CsF$_{6}$RbSn$_{2}$ (Amm2, #38)
functional: evGW@r2SCAN
theoretical E$_{g}$^dir: 5.260 eV

Ge$_{2}$LaO$_{8}$Ta (I$\bar{4}$m2, #119)
functional: DD-r2SCANH+SOC
theoretical E$_{g}$^dir: 5.772 eV

boron nitride (Fmm2, #42), at 0.5 GPa
functional: PBE0
theoretical E$_{g}$^dir: 6.661 eV
expt.: BN (hexagonal (layered), P63/mmc): smallest direct gap = 6.42 eV (film, 300 K, photocurrent excitation spectroscopy)

AcBrS (P4/nmm, #129), +2.4% uniaxial strain along [001]
functional: r2SCANh
theoretical E$_{g}$^dir: 4.416 eV
total energy per atom referenced to zero strain: 4.209 meV per atom
axial stress under uniaxial loading (tensile positive): 1.797 GPa

AlSiTe (R-3m), +4.5% shear strain between [1-100] and [0001]
functional: HSE
theoretical E$_{g}$^dir: 1.922 eV

IK$_{2}$O$_{6}$Y (Fm$\bar{3}$m, #225), +3% biaxial strain in the (001) plane
functional: DD-PBE0
theoretical E$_{g}$^dir: 5.253 eV

CdSSeZn (R3m, #160), -4.5% uniaxial strain along [0001], other dimensions held
functional: WC
theoretical E$_{g}$^dir: 0.671 eV
expt.: Cd0.5Zn0.5S0.5Se0.5 (wurtzite, P63mc): band gap = 2.43 eV (film, 300 K, optical transmission)

Br$_{4}$Cl$_{2}$CsLiSn (C2, #5), -2% biaxial strain in the (001) plane
functional: DD-RSH-CAM
theoretical E$_{g}$^dir: 5.396 eV

hexagonal tungsten silicide
functional: M06-HF
theoretical E$_{g}$^dir: 5.852 eV

As$_{2}$Ca$_{3}$P (P$\bar{6}$2m, #189), -0.75% uniaxial strain along [0001]
functional: r2SCAN+D3(BJ)
theoretical E$_{g}$^dir: 1.398 eV

Ge$_{3}$S$_{2}$Sn$_{2}$Te$_{3}$ (Cm, #8)
functional: HSE
theoretical E$_{g}$^dir: 0.817 eV

CdInSbTe (R3m, #160)
functional: SCAN0
theoretical E$_{g}$^dir: 1.571 eV

1T-platinum disulphide, at 1.5 GPa
functional: QSGW
theoretical E$_{g}$^dir: 1.365 eV

HgSe$_{4}$SiTl$_{2}$ (I$\bar{4}$2m, #121), +1.5% biaxial strain in the (100) plane
functional: HSE
theoretical E$_{g}$^dir: 1.540 eV
total energy per atom referenced to zero strain: 2.112 meV per atom
half-trace of the in-plane stress tensor (compression negative): 0.794 GPa

LiCdPTe4 (I-4)
functional: r²SCAN
theoretical E$_{g}$^dir: 1.389 eV

ZrF4 (Fdd2)
functional: HSE
theoretical E$_{g}$^dir: 8.495 eV

BBaCuSe$_{3}$ (C2/m, #12), at 4 GPa
functional: r²SCAN
theoretical E$_{g}$^dir: 0.834 eV

Ca$_{5}$OSb$_{2}$Te (P4/mmm, #123)
functional: HSE
theoretical E$_{g}$^dir: 1.570 eV
direction-averaged hole mass m$_{h}$ (harmonic mean): 0.247 m_e
G$_{H}$: 31.02 GPa
Hill Young's modulus E$_{H}$: 76.50 GPa
elastic constant C$_{11}$: 97.21 GPa
elastic constant C$_{12}$: 25.01 GPa

rhombohedral KNbO3 (R3m), +3% shear strain between [11-20] and [1-100]
functional: BLYP
theoretical E$_{g}$^dir: 3.075 eV

magnesium titanium trioxide (R32, #155), on the lattice of MgHfO3
functional: DSH
theoretical E$_{g}$^dir: 3.803 eV
expt.: unstrained MgTiO3 (geikielite, R-3): band gap = 3.7 eV

CuK$_{4}$O$_{2}$RbS (P4/mmm, #123)
functional: DD-r2SCANH
theoretical E$_{g}$^dir: 4.330 eV

AlInSe$_{3}$ (R32, #155)
functional: N12-SX
theoretical E$_{g}$^dir: 1.204 eV

ISbTe (P3m1, #156)
functional: HSE06+D3(BJ)
theoretical E$_{g}$^dir: 1.255 eV

gamma′-gallium monoselenide (R$\bar{3}$m, #166), -1.5% biaxial strain in the (0001) plane
functional: HSE06+D3
theoretical E$_{g}$^dir: 2.156 eV
total energy per atom referenced to zero strain: 4.407 meV per atom
half-trace of the in-plane stress tensor (compression negative): -1.620 GPa
expt.: unstrained GaSe (ε, P-6m2): smallest direct gap = 2.03 eV (single crystal, optical absorption)

Bi$_{2}$OSr$_{4}$ (I4/mmm, #139), on the lattice of Ca4Bi2O
functional: HSE
theoretical E$_{g}$^dir: 1.294 eV

CdSiN2 (I-42d), -2.25% biaxial strain in the (001) plane, other dimensions held
functional: PBE0
theoretical E$_{g}$^dir: 4.628 eV

SiTe (Cmc21)
functional: HSE06+D3(BJ)
theoretical E$_{g}$^dir: 1.274 eV

HfZrTi2S8 (P3m1)
functional: rev-vdW-DF2
theoretical E$_{g}$^dir: 0.414 eV

Cd$_{5}$Mg$_{2}$STe$_{6}$ (R3m, #160), -1.2% biaxial strain in the (0001) plane
functional: HSE
theoretical E$_{g}$^dir: 1.256 eV
total energy per atom referenced to zero strain: 2.203 meV per atom
half-trace of the in-plane stress tensor (compression negative): -0.891 GPa

AlN$_{2}$Y (P3m1, #156), -3% uniaxial strain along [1-100]
functional: r²SCAN
theoretical E$_{g}$^dir: 3.067 eV

BaSrBi2O2Se3 (Cm)
functional: HSE12s
theoretical E$_{g}$^dir: 1.825 eV

CdMg$_{2}$Te$_{4}$Zn (Cm, #8)
functional: DFT-LDA
theoretical E$_{g}$^dir: 1.199 eV